{"compound": "zinc-blende ClCu", "space_group": "F-43m", "method": "GGA-PBEsol", "bulk elastic modulus [GPa]": 62, "measured": "bulk modulus = 39.3 GPa (sphalerite)"}
{"compound": "trigonal C2HfSi", "space_group": "P3m1", "system": "-0.8% biaxial strain in the (0001) plane", "method": "GGA-PBEsol", "bulk elastic modulus [GPa]": 176}
{"compound": "TiTaVAl5", "space_group": "P4/mmm", "method": "PET-OMAD-S (machine-learned potential)", "bulk elastic modulus [GPa]": 121}
{"compound": "gamma-CMo", "space_group": "P-6m2", "method": "GGA-PBEsol", "bulk elastic modulus [GPa]": 373}
{"compound": "α-ClCs", "space_group": "Pm-3m", "method": "GGA-PBEsol", "bulk elastic modulus [GPa]": 19, "measured": "bulk modulus = 18.2 GPa (isothermal, zero pressure)"}
{"compound": "ScYN2", "space_group": "R3m", "method": "GGA-PBE", "bulk elastic modulus [GPa]": 124}
{"compound": "rhombohedral CHfZr", "space_group": "R3m", "method": "SevenNet-l3i5 (machine-learned potential)", "bulk elastic modulus [GPa]": 120}
{"compound": "bcc W", "method": "GGA-PBEsol", "bulk elastic modulus [GPa]": 327, "measured": "bulk modulus = 323.2 GPa (bcc)"}
{"compound": "rhombohedral AlCo", "space_group": "R-3m", "method": "PET-OMAD-S (machine-learned potential)", "bulk elastic modulus [GPa]": 180, "measured": "AlCo (Pm-3m): bulk modulus = 162 GPa"}
{"compound": "hexagonal SnTi2", "space_group": "P63/mmc", "method": "PET-OMAD-S (machine-learned potential)", "bulk elastic modulus [GPa]": 114}
{"compound": "InB3N4", "space_group": "P-43m", "method": "GGA-PBEsol", "bulk elastic modulus [GPa]": 278}
{"compound": "InAl2P2Sb", "space_group": "I-4m2", "method": "GGA-PBEsol", "bulk elastic modulus [GPa]": 67}